First-principles data

Task: estimate the DFT (PBEsol) result for Al3N2As (Cmc21).
Answer: volume 13.4 Å³/atom

Q: What does DFT (r2SCAN) give for Nb2RuIrO8 (Imm2) (+1.5% biaxial strain in the (001) plane)?
A: The volume is 11.5 Å³/atom.

Task: estimate the hybrid DFT (HSE06) result for Pt2Ni2CuRu3 (I4mm).
Answer: volume 12.9 Å³/atom

Task: estimate the PET-OMAD-S (machine-learned potential) result for ZnRhSi2 (P4/nmm) (uniaxially strained by +4.5% along [010]).
Answer: volume 14.3 Å³/atom

Q: What does DFT (PBEsol) give for In5GaAl2N4As4 (Pm)?
A: The volume is 19.4 Å³/atom.

Task: estimate the CHGNet 0.3.0+D3(BJ) (machine-learned potential) result for RbSc5Te4Se4 (Cm).
Answer: volume 27.0 Å³/atom

Task: estimate the DFT (r2SCAN) result for CsKCuBrCl6 (P4/nmm).
Answer: volume 29.6 Å³/atom

Q: What does rev-vdW-DF2 give for Ga4SSeTe4 (R3m)?
A: The volume is 25.0 Å³/atom.

Task: estimate the HSEsol result for Mg2Ni10As3P (C2) ((010)-plane biaxial strain: -1.5%).
Answer: volume 12.4 Å³/atom

Q: What does DFT (r2SCAN) give for BaMoSbO6 (P-31c)?
A: The volume is 15.7 Å³/atom.

Task: estimate the hybrid DFT (HSE06) result for Cu2HgGeS4 (Pmn21) (at 12 GPa).
Answer: volume 17.8 Å³/atom
As measured, Cu2HgGeS4 (I-42m) at ambient pressure has a volume of 19.84 Å³/atom (diffraction).

Q: What does SevenNet-l3i5 (machine-learned potential) give for Cu2Ti3O8 (C2/m)?
A: The volume is 11.4 Å³/atom.

Q: What does DFT (PBEsol) give for ordered InP0.5As0.5 (P4/mmm)?
A: The volume is 21.5 Å³/atom.

Task: estimate the PET-MAD-S 1.6 (machine-learned potential) result for ordered SnSe0.25S0.75 (Pm) ((010)-plane biaxial strain: -1.2%).
Answer: volume 25.4 Å³/atom

Task: estimate the DFT (LDA) result for Se2I (C2/m).
Answer: volume 29.1 Å³/atom

Task: estimate the r²SCAN+rVV10 result for TiOBr (Pmmn).
Answer: volume 17.9 Å³/atom
Experiment gives it a volume of 18.77 Å³/atom (diffraction).

Task: estimate the hybrid DFT (HSE06) result for MnNb4 (C2/m).
Answer: volume 16.4 Å³/atom

Task: estimate the SCAN+rVV10 result for ordered Cd0.5Mg0.5S (I-42d).
Answer: volume 23.6 Å³/atom

Task: estimate the DFT (r2SCAN) result for MgBe3Se4 (P-43m) (+1.5% biaxial strain in the (001) plane).
Answer: volume 19.7 Å³/atom

Q: What does rev-vdW-DF2 give for In2SbTe3 (P-3m1)?
A: The volume is 31.0 Å³/atom.

Task: estimate the CHGNet 0.3.0 (machine-learned potential) result for Rb3N (Pm-3m).
Answer: volume 52.5 Å³/atom

Task: estimate the DFT (PBEsol) result for NbMoCu3Al3 (Pmm2) (+2.4% uniaxial strain along [001]).
Answer: volume 14.2 Å³/atom

Task: estimate the DFT (r2SCAN) result for Mn3NP (Cmcm) (remark: doubtful).
Answer: volume 10.9 Å³/atom

Q: What does DFT (r2SCAN) give for NaAuC2 (P4/mmm)?
A: The volume is 18.1 Å³/atom.

Task: estimate the MACE-MPA-0 (machine-learned potential) result for Co3Al2Se6 (R3).
Answer: volume 22.1 Å³/atom

Task: estimate the DFT (r2SCAN) result for LuCuO2 (R-3m) (uniaxially strained by -1.6% along [1-100]).
Answer: volume 14.5 Å³/atom

Task: estimate the EAM (force field) result for ordered W0.5Mo0.5 (Cmm2) ((001)-plane biaxial strain: +2%).
Answer: volume 16.2 Å³/atom

Task: estimate the DFT (PBEsol) result for FeCo2Ni (P2/m).
Answer: volume 10.6 Å³/atom

Task: estimate the rev-vdW-DF2 result for ordered GaTe0.5S0.5 (P-6m2) (ordered P3m1 structure with 0% unlike-atom pairs).
Answer: volume 26.1 Å³/atom

Task: estimate the GFN1-xTB (tight binding) result for Nb15Co (Cmmm) (uniaxially strained by -1.6% along [010]).
Answer: volume 18.4 Å³/atom

Q: What does DFT (r2SCAN) give for LaGeO2Br (I4mm)?
A: The volume is 19.5 Å³/atom.

Q: What does PET-OMat-S (machine-learned potential) give for Cr3FeAl4 (P4/mmm) (remark: not the ground state)?
A: The volume is 13.4 Å³/atom.